Calculated properties

formula  symmetry  system  functional  remark  result  measured
MgBi2ZrO6  #148  -  r2SCAN meta-GGA  -  wavenumber of the lowest-lying optical phonon at the Brillouin zone centre (negative if imaginary) 76.62 cm⁻¹; mean high-frequency relative permittivity 5.282; n_∞ (orientational average) 2.298; Δn (n_e − n_o) 0.024  -
Li3NbO4  #139  (110) biaxial strain, ε = -0.75%  PET-OMat-S+D3(BJ) (machine-learned potential)  -  energy relative to the unstrained structure 0.751 meV per atom; mean in-plane stress σ_∥ (positive = tensile) -1.799 GPa  -
Cs3Au2Cl  #71  -  HSE06 hybrid DFT  -  atomic volume 48.7 Å³ per atom  -
PbSi5C6  P-4m2  -  DFT (PBEsol)  -  wavenumber of the lowest-lying optical phonon at the Brillouin zone centre (negative if imaginary) 94.45 cm⁻¹  -
ordered In2S2Te0.5Se0.5  #44  strained +3% in shear between [010] and [001]  TPSSh  -  theoretical electronic band gap 2.34 eV  -
CsSbSe2  #160  -  HSE06 hybrid DFT  -  theoretical electronic band gap 1.00 eV  -
PtAl7  #2  -  DFT (PBEsol)  -  intrinsic resistivity at 300 K 12.4 μΩ cm  -
KGaS2  I4/mcm  -  r2SCAN meta-GGA  without LO-TO splitting  highest-frequency Γ mode without LO–TO splitting 385 cm⁻¹  -
A15 Ti3Pt  -  -  optB86b-vdW  -  theoretical electronic band gap 0.00 eV  band gap 0 eV (a metal, no gap)
ordered Cd0.25Hg0.5Zn0.25Te  #115  (110) biaxial strain, ε = -1%  Stillinger-Weber (force field)  -  wavenumber of the lowest-lying optical phonon at the Brillouin zone centre (negative if imaginary) 36.17 cm⁻¹  -
TiMoS4  #160  constrained to the ZrMoS4 lattice  r2SCAN+D3(BJ)  without LO-TO splitting  highest-frequency Γ mode without LO–TO splitting 428 cm⁻¹  -
SbF3  Ama2  -  G0W0+BSE  -  E_b^exc of the direct-exciton ground state 1.191 eV; E_X (lowest bright state) 6.035 eV; BSE refractive index at 589 nm 1.755  refractive index 1.574 (at 589 nm, least principal value)
LiNa2BN2  #139  -  DFT (PBEsol)  -  atomic volume 13.4 Å³ per atom  -
Rb2RuO2Cl4  #139  -  vdW-DF-cx  -  formation enthalpy -1.39 eV atom⁻¹  -
MgIn2GeO6  R3  -  TASK  -  directionally averaged hole effective mass (harmonic mean) 2.142 m0  -
LaNbO4  #14  -  PBEsol0  -  theoretical direct band gap 4.266 eV  LaNbO4 (monoclinic fergusonite, C2/c): band gap 4.35 eV (powder, UV-vis diffuse reflectance)
RaAlInTe4  I222  -2.4% uniaxial strain along [100]  r2SCAN meta-GGA  -  theoretical direct band gap 1.817 eV  -
VPd2  Immm  -2.4% uniaxial strain along [001]  HSE06 hybrid DFT  -  atomic volume 13.9 Å³ per atom  unstrained VPd2 (Immm): volume 14.18 Å³/atom (diffraction)
BaLi2Te2  #139  -  PET-OMat-S+D3(BJ) (machine-learned potential)  -  Voigt–Reuss–Hill shear modulus 17.99 GPa; E_Hill 45.70 GPa; elastic stiffness c11 66.54 GPa; elastic stiffness c12 11.51 GPa; elastic stiffness c13 21.27 GPa; elastic stiffness c33 57.01 GPa  -
SrMg3S4  #123  -  DFT (PBEsol)  -  formation enthalpy -1.56 eV atom⁻¹  -
Ba2InAsO6  #225  -  HISS+SOC  doubtful  directionally averaged hole effective mass (harmonic mean) 1.280 m0  -
ordered Mg0.6Cd0.4Se  #119  -  SCAN  -  theoretical direct band gap 2.002 eV  -
HfTi2Mg  #123  -  PET-MAD-S 1.6 (machine-learned potential)  -  wavenumber of the lowest-lying optical phonon at the Brillouin zone centre (negative if imaginary) 148.3 cm⁻¹  -
Y4ZnGa3  #123  -  HSE06 hybrid DFT  -  density of electronic states g(E) within roughly 0.2 eV on either side of the Fermi level 0.369 states/eV per atom  -
ZnSe  R3m  -  r2SCAN meta-GGA  -  theoretical electronic band gap 1.89 eV  ZnSe (cubic, F-43m): band gap 2.6 eV
NaErPoTe  R-3m  -  DFT (PBEsol)  not the ground state  atomic volume 31.7 Å³ per atom  -
LaRhH6  R-3m  -  r2SCAN meta-GGA  -  atomic volume 9.2 Å³ per atom  -
ordered W0.5Mo0.5Pt  #25  -  r2SCAN meta-GGA  -  intrinsic resistivity at 300 K 18.0 μΩ cm  -
α-PbO2-type SnO2  #60  strained +3.6% in shear between [010] and [100]  HSE06 hybrid DFT  -  theoretical direct band gap 3.154 eV  SnO2 (Pbcn): band gap 3.74 eV (film, optical transmission)
Zr3N2  R-3m  at 4.5 GPa  r2SCAN meta-GGA  -  wavenumber of the lowest-lying optical phonon at the Brillouin zone centre (negative if imaginary) 101.3 cm⁻¹  -
ordered Hf5Zn0.5Cd0.5  #139  -  HSE06 hybrid DFT  -  atomic volume 22.0 Å³ per atom  -
Ti2SiC MAX phase  -  -  r2SCAN meta-GGA  -  D_calc 4.385 g/cc; mean nearest-neighbor separation 2.257 Å; unit-cell parameter a 3.047 Å; c-axis length 12.79 Å; average distance from the Si site to its 12 nearest neighbors 2.865 Å  a = 3.047, c = 12.804 Å (powder XRD)